When tetragonal Co2Al3 (No. 139) is calculated with TM, the volume is 12.0 A^3/atom. When hexagonal YPd2Al (No. 194) is calculated with PET-MAD-S 1.6 (machine-learned potential), the volume is 18.7 A^3/atom. When tetragonal ZnSc2GeN4 (No. 121) is calculated with N12, the bulk elastic modulus is 156 GPa. When rhombohedral MgHf2C (No. 160) is calculated with HSE06 hybrid DFT, the volume is 18.3 A^3/atom. When monoclinic benzene (C6H6) (No. 14) (P = 3 GPa) is calculated with HSE06+BSE, the exciton binding energy (lowest direct state) is 1.551 eV and the RI at 589 nm (incl. excitons) is 1.980. When hexagonal TaNi5 (No. 189) is calculated with DFT (PBEsol), the DOS within ~0.2 eV of E_F is 0.783 states/eV per atom. We ran TM on PbCd2Se2Te (Immm) (remark: doubtful: it includes the strain energy of another functional's geometry) and found that its ΔH_f is -0.42 eV atom⁻¹. We ran r2SCANh on Cd2Zn4S2TeSe3 (Cm) (+2% uniaxial strain along [001]) and found that its calculated minimum direct band gap is 1.712 eV. We ran r2SCAN+rVV10 on trigonal TiRuAl3 (No. 156) and found that its reflectance at 589 nm is 47.21 %, its index of refraction n for 589 nm light is 3.252, its extinction coefficient k at 589 nm is 2.561, its index of refraction n for 193 nm light is 1.678 and its extinction coefficient k at 193 nm is 2.441. When monoclinic Sr2MnO3 (No. 15) is calculated with DFT (PBEsol) (remark: not the ground state; doubtful: the gap is so narrow that the bands may be inverted), the hole eff. mass (directional harmonic avg.) is 2.761 m_0. When trigonal Ni2Ag2In5Bi (No. 156) (P = 1.5 GPa) is calculated with r2SCAN meta-GGA, the unit-cell parameter a is 4.523 Å, the cell parameter along the c axis is 11.71 Å, the ρ is 8.938 g/cc, the mean distance to the closest neighbouring atom is 2.752 Å, the shortest In nearest-neighbour distance is 2.633 Å and the distance from In to its farthest first-shell neighbor is 3.466 Å. We ran PET-MAD-S 1.6+D3(BJ) (machine-learned potential) on Al5PSb4 (R3m) (+1% biaxial strain in the (0001) plane) and found that its ΔE vs. the undeformed cell is 2.099 meV/atom and its mean in-plane stress σ_∥ (positive = tensile) is 1.193 GPa. We ran CHGNet 0.3.0 (machine-learned potential) on cubic Sr2NiTaO6 (No. 225) and found that its lowest zone-center optical phonon frequency (negative if imaginary) is -66.79 1/cm. We ran PET-OMat-S+D3(BJ) (machine-learned potential) on orthorhombic H5NCl2 (No. 44) (applied [010]–[001] shear of +5.4%) and found that its ΔE vs. the undeformed cell is 0.255 meV/atom and its shearing stress is 0.113 GPa. We ran SG4 on epsilon-Ti2N (P42/mnm) and found that its volume is 12.0 A^3/atom. Experimentally, it has a volume of 12.37 Å³/atom (diffraction). We ran HSE06 hybrid DFT on trigonal CaZrSeO6 (No. 149) ((11-20) plane strained biaxially by +1.6%, remaining dimensions unchanged) and found that its calculated minimum direct band gap is 4.004 eV, its ΔE vs. the undeformed cell is 4.520 meV/atom and its mean in-plane stress σ_∥ (positive = tensile) is 3.504 GPa.